BEEF-vdW gives manganese iron silicide (MnFe₂Si₃) [#65] (cell parameters taken from MnFe₂Ge₃) a magnetic moment of 0.79 μB per atom.
hybrid DFT (HSE06) predicts that cobalt iridium hafnium silicide (CoIrHf₃Si₄) [#8] has a volume of 15.6 Å³ per atom.
EAM (force field) gives intermetallic Co₄AgTi₅ [#123] (remark: doubtful: it relaxed to a cell whose proportions differ from the given one's by over 8%) an elastic constant C44 of 79.06 GPa, a Poisson's ratio (Hill average) of 0.360, a longitudinal speed of sound in a polycrystal of 5.291 km/s, a transverse speed of sound in a polycrystal of 2.474 km/s and an elastic Debye temperature of 336.9 K.
DFT (r2SCAN) predicts that MnGe [P213] (-3% uniaxial strain along [001]) has a density of states within about 0.2 eV of the Fermi level of 0.384 states/eV per atom, a spin polarisation near the Fermi level of -19.57 % and a largest spin moment on one atom of 2.455 μB. Experimentally, unstrained MnGe (B20 cubic, P213) has an ordered moment of 1.83 μB (for Mn, 10 K, neutron powder diffraction).
hybrid DFT (HSE06) predicts that intermetallic AuIn [#62] (under uniaxial strain of +3.6% in the [100] direction) has a density of states within about 0.2 eV of the Fermi level of 0.255 states/eV per atom and a uniaxial stress, positive in tension of 1.436 GPa.
DFT (r2SCAN) gives tungsten aluminum oxide (WAlO₄) [#65] a volume of 9.9 Å³ per atom. Experiment gives WAlO4 (C2/m) a volume of 9.78 Å³/atom (diffraction).
DFT (r2SCAN) gives FeCu3 [I4/mmm] (on the lattice of FeIr3) an elastic constant C12 of 54.56 GPa, an elastic constant C13 of 49.96 GPa, an elastic constant C33 of 79.62 GPa, an elastic constant C44 of 40.40 GPa, a largest spin moment on one atom of 3.354 μB and a Poisson's ratio (Hill average) of 0.303.
DFT (PBEsol) gives intermetallic CoAl₂ [#139] a volume of 12.6 Å³ per atom.
DFT (r2SCAN) predicts that intermetallic RuPt [#123] (shear strain of +2.25% between the [001] and [100] directions) has a mean distance to the nearest neighbour of 2.714 Å, a shortest distance from Pt to its first shell of neighbours of 2.714 Å and a longest distance from Pt to its first shell of neighbours of 2.761 Å.
B1WC predicts that CsGeBiI₆ [#149] has a computed smallest direct gap of 3.329 eV.
EAM (force field) predicts that CoPtNi4 [C2/m] has a bulk modulus of 196 GPa.
PET-OMat-S+D3(BJ) (machine-learned potential) gives barium uranium gold sulfide (Ba₂UAu₂S₅) [#12] a volume of 24.5 Å³ per atom.